compound; symmetry; case; method; average volume per atom [Å^3/atom]; lab value
Al2CuAgSe4; No. 82; pressurized to 4 GPa; DFT-r2SCAN; 22; -
Zn3Hg2Pb2Te7; No. 160; -; DFT-r2SCAN; 35; -
Ga2In2Sb3As; No. 156; +3% (0001) biaxial strain; DFT-r2SCAN; 32; -
BaCrF6; R-3m; +0.5% biaxial strain in the (0001) plane; r2SCAN+rVV10; 14; unstrained BaCrF6 (R-3m): volume = 13.83 Å³/atom (diffraction)